compound & space group & case & functional & computed VBM–CBM gap [eV] & measured \\
\hline
Li6ScMg6AlP8 & F-43m & - & r²SCANh & 2.72 & - \\
OsWZr & Imma & - & r²SCAN & 0.00 & - \\
GdBaTe$_{2}$ & P6$_{3}$/mmc & - & r²SCAN & 0.00 & - \\
ZnCuO$_{2}$ & C2/m & - & r²SCAN & 0.79 & - \\
MgCr2C & P63/mmc & - & r²SCAN & 0.00 & - \\
Fe$_{10}$Zn$_{6}$S$_{21}$ & Cm & - & r²SCAN & 0.00 & - \\
YSe$_{2}$F & C2 & - & r²SCAN+rVV10 & 1.12 & - \\
ordered Na$_{0.75}$Li$_{0.25}$FeO$_{3}$ & R3 & - & r²SCAN & 1.52 & - \\
Pd$_{9}$MgP$_{12}$ & P2$_{1}$/c & no spin & r²SCAN+rVV10 & 0.00 & - \\
ZrScYBaO$_{6}$ & R3 & - & HSE & 5.91 & - \\
GaMn$_{4}$KSe$_{2}$ & P4/mmm & - & HSE & 0.61 & - \\
cubic tetraarsenic hexoxide & - & - & HSE & 5.39 & band gap 4.0 eV (senarmontite type) \\
CuCa$_{2}$LiSeS$_{2}$ & R3m & - & HSE & 2.53 & - \\
BiAlK & P2$_{1}$/m & - & r²SCAN & 0.65 & - \\
Na3NbO4 & I-43m & - & HSE & 5.75 & - \\
Co$_{3}$Sc$_{2}$Si$_{5}$ & C2/c & - & r²SCAN & 0.00 & - \\
RuO$_{7}$N$_{2}$ & P2$_{1}$/c & - & r²SCAN+rVV10 & 0.60 & - \\
double perovskite MoYBa$_{2}$O$_{6}$ & - & - & HSE & 0.94 & - \\
Nb$_{2}$Mg$_{5}$O$_{10}$ & P-1 & no spin & r²SCAN & 4.38 & - \\
CuRb$_{2}$S$_{2}$ & Immm & - & r²SCANh & 1.24 & - \\
Al$_{3}$MnPS$_{4}$ & P3m1 & - & HSE & 0.08 & - \\
ZrCo$_{2}$O$_{4}$ & I4$_{1}$/a & - & r²SCAN & 0.46 & - \\
Y$_{3}$Gd$_{2}$CaNaO$_{5}$Br$_{2}$Cl$_{4}$ & Cm & - & HSE & 0.90 & - \\
NaFeO3 & R-3 & - & HSE & 2.66 & - \\
Ga$_{5}$Ge$_{2}$ & C2/m & - & r²SCAN & 0.00 & - \\
rhombohedral mercury titanate & R3c & - & r²SCANh & 2.65 & - \\
ordered GaTe$_{0.5}$Se$_{0.5}$ & Cm & - & G0W0 with spin-orbit coupling & 1.52 & GaTe0.5Se0.5 (alloy, monoclinic, C2/m): band gap 1.8 eV (nanostructure, photoluminescence) \\
Pt$_{4}$Ge & I4/mmm & - & GGA-PBEsol & 0.00 & - \\
ZnCu$_{2}$SiTe$_{4}$ & Pmn2$_{1}$ & - & r²SCAN+rVV10 & 0.65 & ZnCu2SiTe4 (tetragonal, I-42m): band gap 1.47 eV \\
Ta3N3SeS2 & P-31m & - & B3LYP & 1.70 & - \\
scandium(III) telluride & C2/m & - & r²SCAN+rVV10 & 0.20 & - \\
half-Heusler LiMgP & F-43m & - & r²SCAN & 1.90 & optical gap 2.43 eV (taken as a direct gap, at an unstated temperature) \\